First-principles data

KIO4 in I41/a was studied in r²SCAN+D4, where its total (electronic + ionic) dielectric constant equals 6. When it is measured, the static permittivity is 5.09 (scheelite structure, polycrystal, 298 K). Within HSE06+D3, monoclinic Li₂CO₃ is found to have a total (electronic + ionic) dielectric constant of 5. Measurements on it find a static permittivity of 4.9 (291 K, at 0.2 MHz). Cs₂W₃O₉(TeO₃) in P6₃, hexagonal was studied in revPBE, where its total (electronic + ionic) dielectric constant equals 22. YInO3 in P63cm was studied in DFT (PBEsol), where its total (electronic + ionic) dielectric constant equals 13. Measurements on it find a static permittivity of 10 (295 K, impedance spectroscopy). Within r²SCAN0, scheelite-type NaIO4 in I41/a is found to have a total (electronic + ionic) dielectric constant of 8. Measurements on it find a static permittivity of 6.3 (scheelite structure, polycrystal, 298 K). Within revPBE, diamond cubic Si in Fd-3m is found to have a total (electronic + ionic) dielectric constant of 13. When Si (Fd-3m) is measured, the static permittivity is 12 (298 K). rhombohedral KIO₃ was studied in HSE06 hybrid DFT, where its total (electronic + ionic) dielectric constant equals 9. Experimentally, KIO3 (P1) has a static permittivity of 16.9 (at 2 MHz). BaSm2ZnO5 in Pnma was studied in PBE0, where its total (electronic + ionic) dielectric constant equals 23. When BaSm2ZnO5 (Pnma) is measured, the static permittivity is 18.5 (ceramic, microwave frequency (GHz)). Within DFT-LDA, ZnMoO4 in P-1 is found to have a total (electronic + ionic) dielectric constant of 9. Experiment gives it a static permittivity of 8.67 (ceramic, microwave frequency). tetragonal PbWO₄ was studied in B3LYP, where its total (electronic + ionic) dielectric constant equals 38. Experiment gives it a static permittivity of 21.4 (ceramic, microwave frequency). wolframite-type MnMoO₄ in P2/c, monoclinic was studied in HSEsol, where its total (electronic + ionic) dielectric constant equals 17. Experimentally, MnMoO4 (C2/m) has a static permittivity of 9.32 (polycrystal, 97% dense, microwave dielectric measurement). rock-salt NaI was studied in PBE0, where its total (electronic + ionic) dielectric constant equals 8. In the lab, it shows a static permittivity of 7.28 (NaCl type).